Calculated properties

Tl2Y2S3O (space group Pm), -1% biaxial strain in the (001) plane | PBEsol | directionally averaged hole effective mass (harmonic mean): 0.399 mₑ | total energy per atom referenced to zero strain: 1.800 meV per atom | mean biaxial stress (tension positive): -1.153 GPa
CoRe2Ca3O9 (space group No. 63) | r2SCAN | maximum spin magnetic moment on a single atom: 2.610 μ_B
InBN2 (space group No. 156) | PET-OMat-S (machine-learned potential) | lowest optical phonon frequency at Γ (imaginary shown as negative): 170.2 cm⁻¹
MoNbN2 (space group No. 156) | LDA (remark: doubtful: it includes the strain energy of another functional's geometry) | E_f: -0.79 eV atom⁻¹
cubic palladium diselenide, +1.5% biaxial strain parallel to (010) | rev-vdW-DF2 | electronic DOS in a window of about ±0.4 eV centered on the Fermi energy: 0.598 states/eV per atom | total energy per atom referenced to zero strain: 2.344 meV per atom | mean biaxial stress (tension positive): 1.381 GPa
WMoS4, sheet, +3.2% uniaxial strain along a shortest lattice vector, other dimensions held | PBEsol (remark: without LO-TO splitting) | ω_max(Γ): 452 cm⁻¹
ordered Hf0.25Zr0.75O2 (space group No. 38) | HSE06@PBE | calculated bandgap energy: 6.16 eV
ZrHfP2I2, 2D form | r2SCAN (remark: doubtful) | electron affinity: 3.58 eV
Ga2Co3Mn3N2 (space group No. 47) | PET-OMat-S (machine-learned potential) | cell volume per atom: 10.6 Å³ per atom
niobium subcarbide (space group No. 164) | PW91 | E_f: -0.55 eV atom⁻¹; vs expt.: Nb2C (phase not stated): formation enthalpy -194.97 kJ/mol (298 K)
L12 FePd3 (space group No. 221) | PBE | electronic DOS in a window of about ±0.2 eV centered on the Fermi energy: 0.915 states/eV per atom | mean magnitude of the group velocity on the Fermi surface: 2.941 10⁵ m/s | spin polarization near the Fermi level: -50.33 % | G_VRH: 66.58 GPa | Young's modulus E in the Hill approximation: 176.5 GPa | elastic constant C11: 224.0 GPa; vs expt.: C11 206 GPa (L12 ordered (Cu3Au type), 80 K)
Ir2PtCoSi4 (space group Pm) | PBE | cell volume per atom: 14.1 Å³ per atom